Computed values

* AlB2-type ScB₂: LDA near-Fermi-level density of states (DOS, window half-width ≈ 0.2 eV) 0.304 states/eV per atom, mean Fermi velocity ⟨vF⟩ 6.040 10⁵ m/s
* SrCu₂S₂ (space group I4/mmm, tetragonal): r2SCAN me* 0.34 m_0
* Sb₂Te₂Se, two-dimensional crystal, +1% biaxial strain in its plane: HSE06@PBE computed direct gap Eg,dir 1.329 eV
* cristobalite-type GeO₂ (space group P4₁2₁2, tetragonal), +1.2% biaxial strain in the (001) plane: LDA computed band gap 3.63 eV; vs measured: unstrained GeO2 (rutile, P42/mnm): band gap = 4.68 eV
* Ga3TeSeS, sheet, +3% biaxial strain in its plane: PBE0@PBE computed direct gap Eg,dir 2.703 eV
* ordered AlSe₀.₅S₀.₅, two-dimensional crystal: PBEsol electron affinity χ 4.04 eV
* Pd2B (space group I4/mcm): PBE near-Fermi-level density of states (DOS, window half-width ≈ 0.2 eV) 0.398 states/eV per atom
* Pd (space group Fd-3m): PBEsol atomic volume 15.4 A^3/atom; vs measured: Pd (Fm-3m): volume = 14.75 Å³/atom (diffraction)
* Ni₂CoPtAl₄ (space group P4/mmm, tetragonal), on the lattice of Ru2CoPtAl4: r²SCAN+rVV10 near-Fermi-level density of states (DOS, window half-width ≈ 0.2 eV) 0.447 states/eV per atom, electron spin polarization in an energy window around EF -12.79 %, highest spin magnetic moment among all atomic sites 0.862 μ_B
* Sc₂AsPO₈ (space group I4̄m2, tetragonal), +2% uniaxial strain along [100]: optB88-vdW (remark: doubtful) me* 0.86 m_0
* fluorite-type CoSi₂ (space group Fm3̄m, cubic), -0.8% biaxial strain in the (001) plane: PBEsol near-Fermi-level density of states (DOS, window half-width ≈ 0.2 eV) 0.338 states/eV per atom, mean Fermi velocity ⟨vF⟩ 7.536 10⁵ m/s, total energy per atom referenced to zero strain 1.139 meV atom⁻¹, mean in-plane stress (negative in compression) -1.832 GPa
* ordered In₀.₅Sc₀.₅N (space group R3m, rhombohedral), on the lattice of InGaN2: PBEsol computed direct gap Eg,dir 1.639 eV